Formula; Space group; Case; Functional; Volume per atom [Å3/atom]; lab value
trigonal HfTa2C2Si; P-3m1; -; r2SCAN; 13.5; -
zinc-blende InSb; -; -2% uniaxial strain along [110]; MACE-MPA-0 (machine-learned potential); 35.8; unstrained InSb (F-43m): volume 34.12 Å³/atom (diffraction)